{"formula": "(101)-oriented Co2CaGe2 surface", "sg": "I4/mmm", "case": "7.4-Å-thick slab", "xc": "optB86b-vdW", "work function φ [eV]": 4.40}
{"formula": "(010)-oriented M'-TaYO4 surface", "case": "10.8-Å-thick slab", "xc": "HSE06@PBE", "CBM depth below vacuum [eV]": 2.78}
{"formula": "SnCsBr3", "sg": "R-3m", "xc": "GGA-PBEsol", "average volume per atom [Å³/atom]": 38.2}
{"formula": "SnPbO2", "sg": "P21/m", "case": "two-dimensional structure, layer number N = 1", "xc": "rev-vdW-DF2", "cleaving energy [J m⁻²]": 0.35}
{"formula": "alpha-MoB2", "sg": "P6/mmm", "case": "(10-11) surface, 8.2 Å film", "xc": "GGA-PBEsol", "work function φ [eV]": 4.97}
{"formula": "(010)-oriented ordered Mg0.25Zn0.75O surface", "sg": "Cm", "case": "8.1-Å-thick slab", "xc": "HSE06@PBE", "calculated band gap [eV]": 3.48, "lab value": "Mg0.25Zn0.75O (alloy, wurtzite, P63mc): band gap 3.8 eV (film, 300 K, optical absorption)"}
{"formula": "In3GaSe4", "sg": "Cm", "case": "sheet, 2 layers", "xc": "PBEsol+D3(BJ)", "remark": "doubtful", "CBM depth below vacuum [eV]": 4.75}
{"formula": "PdPtGe2", "sg": "Pmn21", "xc": "r²SCAN", "density of states within about 0.2 eV of the Fermi energy [states/eV per atom]": 0.235}
{"formula": "LiSbO2", "sg": "P4mm", "case": "two-dimensional structure, layer number N = 1", "xc": "PBE0@PBE", "remark": "doubtful", "CBM depth below vacuum [eV]": 2.61}
{"formula": "IrRu2VO8", "sg": "Pm", "xc": "BLYP", "remark": "doubtful: it includes the strain energy of another functional's geometry", "formation energy [eV per atom]": -1.41}
{"formula": "(010)-oriented Si2As2O surface", "sg": "Cmc21", "case": "12.6-Å-thick slab", "xc": "HSE06@PBE", "IP [eV]": 5.32}
{"formula": "(001)-oriented rock-salt BiY surface", "case": "15.8-Å-thick slab", "xc": "GGA-PBE", "density of states within about 0.2 eV of the Fermi energy [states/eV per atom]": 0.130}